Simulation summary

At the PBEsol level, tetragonal Al$_{3}$Co$_{4}$Ti [P4/mmm, no. 123] shows a volume of 12 Å³ per atom.

At the r²SCAN-L level, rhombohedral Ga$_{4}$Co$_{3}$Pt [R3, no. 146] (non-spin-polarized) shows a density of states within about 0.4 eV of the Fermi level of 0.835 states/eV per atom.

At the Stillinger-Weber (force field) level, rhombohedral Hg$_{5}$Cd$_{3}$Se$_{4}$Te$_{4}$ [R3m, no. 160] shows a bulk modulus of 47 GPa.

At the r2SCAN level, tetragonal SnNiCu$_{2}$ [P4/mmm, no. 123] (-4.5% uniaxial deformation along [110]) shows a mean transverse strain of 1.379 %.

At the SevenNet-0 (machine-learned potential) level, monoclinic VCsCl$_{6}$ [C2/m, no. 12] shows a bulk modulus of 10 GPa.

According to LDA, monoclinic Br [C2/m, no. 12] has a volume of 30 Å³ per atom. In experiments on Br (Cmce), the volume is 32.57 Å³/atom (123 K, diffraction).

At the GFN1-xTB (tight binding) level, AlGa4NP4 [R3m] (-3% biaxial strain in the (0001) plane) shows a volume of 20 Å³ per atom.

According to r2SCAN, orthorhombic GaAlV$_{6}$ [Amm2, no. 38] (constrained to the Ta$_{6}$AlGa lattice) has a reflectance at 589 nm of 56.16 %, a refractive index at 589 nm of 4.068, an extinction coefficient at 589 nm of 3.382, a refractive index at 193 nm of 1.109 and an extinction coefficient at 193 nm of 2.429.

According to r²SCAN+rVV10, rhombohedral NiCrF$_{6}$ [R-3, no. 148] ((0001)-plane biaxial strain: -3%) has a magnetic moment of 0.0 μB per atom.

At the r2SCAN level, a 2D sheet of MoTaS$_{2}$Se$_{2}$ (remark: doubtful) shows a work function of 6.0 eV.

According to optB88-vdW, triclinic C$_{16}$H$_{22}$N$_{2}$O$_{4}$S [P1, no. 1] has a hole mass (harmonic mean over directions) of 2.310 m_e.

At the rVV10 level, monoclinic C$_{3}$F$_{5}$AuClN [P2$_{1}$/m, no. 11] shows a volume of 16 Å³ per atom.

At the HSE06 level, tetragonal Lu$_{2}$NBi [P4/nmm, no. 129] (at a pressure of 2 GPa) shows a calculated band gap of 0.0 eV.

At the WC level, orthorhombic Cd$_{3}$PbSeTe$_{3}$ [Pmm2, no. 25] ((001)-plane biaxial strain: +0.5%) shows a calculated band gap of 1.0 eV.

According to DD-r²SCANH, C3I3As3 [R-3c] (at 3 GPa) has a calculated smallest direct gap of 1.795 eV.

At the PBEsol+D3(BJ) level, monoclinic C$_{2}$H$_{2}$Cl$_{4}$ [P2$_{1}$/c, no. 14] (at a pressure of 1 GPa) shows a calculated smallest direct gap of 5.147 eV.

At the r2SCAN level, In2Ga2Sb3As [R3m] shows a formation energy of -0.2 eV per atom.

At the HSE12s level, LaCeCu2Si2 [P-6m2] shows a calculated band gap of 0.0 eV.

According to MACE-MPA-0 (machine-learned potential), hexagonal AlCr$_{2}$Ta$_{2}$C$_{3}$ [P6$_{3}$/mmc, no. 194] has a formation energy of -0.4 eV per atom.

At the r2SCAN level, C11b NbSi2 [I4/mmm] (+4.5% shear strain between [100] and [001]) shows a mean distance to the nearest neighbour of 2.633 Å, a shortest distance from Nb to its first shell of neighbours of 2.667 Å and a longest distance from Nb to its first shell of neighbours of 2.722 Å.

At the r2SCAN level, trigonal In$_{6}$N$_{5}$As [P31m, no. 157] (-0.8% uniaxial deformation along [11-20]) shows a volume of 17 Å³ per atom.

At the PET-OMat-S (machine-learned potential) level, trigonal CaSrNI [P-3m1, no. 164] (ordered, space group P3m1, 50% unlike pairs) shows an energy relative to the P63mc order of 0.849 meV/atom.

At the HSE06 level, CaSn2S3 [P-3m1] shows a lattice constant a of 4.095 Å, a lattice constant c of 10.10 Å, a density of 4.230 g/cm³ and a mean distance to the nearest neighbour of 2.886 Å.

At the r2SCAN level, rhombohedral HfCdO$_{3}$ [R-3, no. 148] (constrained to the CaHfO$_{3}$ lattice) shows an elastic constant C33 of 181.0 GPa, an elastic constant C44 of 31.14 GPa, a Poisson's ratio (Hill average) of 0.351, a longitudinal speed of sound in a polycrystal of 4.956 km/s, a transverse speed of sound in a polycrystal of 2.373 km/s and an elastic Debye temperature of 334.0 K.